First-principles data

crystal  space group  method  remark  result  measured
Ti4SnO10  P-1  HSE06  -  theoretical minimum direct band gap 3.52 eV; theoretical SOC-corrected band gap 3.52 eV; ρ 4.87 g cm⁻³; energy above the convex hull of competing phases 43 meV atom⁻¹  -
KNaBi2Ti2O8  P21  HSE06  -  theoretical minimum direct band gap 4.09 eV  -
LiReO2F4  P-42_1m  HSE06  -  theoretical minimum direct band gap 5.01 eV  -
MgHfO3  R-3  HSE06  -  theoretical minimum direct band gap 6.81 eV; ρ 7.25 g cm⁻³; energy above the convex hull of competing phases 55 meV atom⁻¹  -
Ba3Ge4Te  I4/mcm  HSEsol  -  theoretical minimum direct band gap 0.84 eV; theoretical SOC-corrected band gap 0.84 eV; ρ 5.32 g cm⁻³; energy above the convex hull of competing phases 32 meV atom⁻¹  -
YNbO4  I4_1/amd  HSE06  -  theoretical minimum direct band gap 5.68 eV  YNbO4 (C2/c): optical gap = 4.4 eV (at an unstated temperature, from Tauc plots of transmittance, on a single crystal)
ZnSnN2  P31m  HSE06  -  theoretical minimum direct band gap 0.72 eV; theoretical SOC-corrected band gap 0.72 eV  -
GaSe  C2/m  HSE06  -  theoretical minimum direct band gap 2.16 eV; theoretical SOC-corrected band gap 2.14 eV  GaSe (P-6m2): smallest direct gap = 2.13 eV (10 K, quoted from Cingolani 1988), band gap = 1.98 eV (modulated reflectance at room temperature)
LaNdGa2O6  P2_1/m  HSE06  4f levels left out  theoretical minimum direct band gap 5.60 eV  -
AgCdGaTe3  Cm  HSE06  -  theoretical minimum direct band gap 0.75 eV  -
LiP3H2  Cc  HSE06  -  theoretical minimum direct band gap 2.83 eV  -
Cr2WMo2O12  Pbcn  HSE06  -  theoretical minimum direct band gap 4.33 eV  -
Sc2TeS2  Fddd  HSE06  -  theoretical minimum direct band gap 0.69 eV; theoretical SOC-corrected band gap 0.63 eV  -
Ba2CaO2I2  I4/mmm  HSE06  -  theoretical minimum direct band gap 4.59 eV  -
Sr2SnGeS4  Cm  r²SCAN  -  theoretical minimum direct band gap 1.12 eV  -
YBi3O6  R-3  HSE06  -  theoretical minimum direct band gap 3.62 eV  -